Simulation summary

| compound | space group | case | theory | remark | result | experiment |
|---|---|---|---|---|---|---|
| orthorhombic copper germanate | Pmma, orthorhombic | -1.5% axial strain in the [010] direction | PBEsol+D3(BJ) | not the ground state | magnetic moment 0.19 μB/atom | - |
| CuAu-ordered InCuTe2 | P-4m2, tetragonal | - | DFT-HSE06 | - | highest phonon frequency at q = 0 for the cell used in the calculation 181.1 1/cm | - |
| ScRhPtPd | Pmmm, orthorhombic | - | DFT (LDA) | - | cell volume per atom 14.7 Å3/atom | - |
| La2FeZnO6 | R-3, rhombohedral | at 5 GPa | DFT-HSE06 | - | cell volume per atom 11.3 Å3/atom | - |
| SbRh3 | Pm-3m, cubic | (001) biaxial strain, ε = -2.4% | HISS | - | calculated VBM–CBM gap 0.00 eV | - |
| Al5N2P3 | R3m, rhombohedral | - | DFT-r2SCAN | - | calculated VBM–CBM gap 0.27 eV | - |
| LaH2I | P-3m1, trigonal | - | rVV10 | - | calculated VBM–CBM gap 2.16 eV | - |
| AgTaS3 | Cmcm, orthorhombic | - | DFT-PBEsol | - | density of states within about 0.2 eV of the Fermi energy 0.050 states/eV per atom; G_VRH 39.93 GPa; VRH Young's modulus 105.3 GPa; VRH Poisson's ratio 0.319; isotropic aggregate VP 4.588 km s⁻¹; vt (polycrystal) 2.365 km s⁻¹ | - |
| AuGeAs2 | C2/m, monoclinic | at 10 GPa | BLYP | - | lowest ω_opt(Γ) (< 0 if imaginary) 60.91 1/cm | - |
| WN2 (tungsten dinitride) | Fd-3m, cubic | - | GLLB-SC | - | calculated min. direct gap 1.641 eV | - |
| Sc3Au2Zn | P4/mmm, tetragonal | - | DFT-PBEsol | without LO-TO splitting | highest optical phonon frequency at Γ 239 1/cm | - |
| Ga3AlN2Sb2 | Cmm2 | - | DFT-PBEsol | - | E_f -0.04 eV/atom | - |
| In5GaAs6 | P31m, trigonal | - | DFT-PBEsol | - | bulk modulus B 57 GPa | - |
| SrAg2SiSTe3 | Cm, monoclinic | - | MACE-MPA-0 (machine-learned potential) | - | E_f -0.58 eV/atom | - |
| Ruddlesden-Popper Ba2ZrO4 | I4/mmm, tetragonal | +1% axial strain in the [100] direction | PET-MAD-S 1.6 (machine-learned potential) | - | cell volume per atom 17.0 Å3/atom | unstrained Ba2ZrO4 (I4/mmm): volume 17.16 Å³/atom (diffraction) |
| Sc2SbSe | P-6m2 | - | DFT-r2SCAN | - | ab-plane electron-phonon resistivity at 300 K 29.73 micro-ohm cm; ρc (phonon-limited, 300 K) 22.07 micro-ohm cm; electron-phonon interaction constant lambda 0.234; mean free path of electrons at 300 K 8.109 nm | - |